Simulation summary

cubic MgIn3 (Pm-3m) / LDA / V/N: 23 Å^3/atom
rhombohedral GaS (R-3m) / CHGNet 0.3.0+D3(BJ) (machine-learned potential) / V/N: 21 Å^3/atom [experiment: GaS (P63/mmc): volume = 21.57 Å³/atom (diffraction)]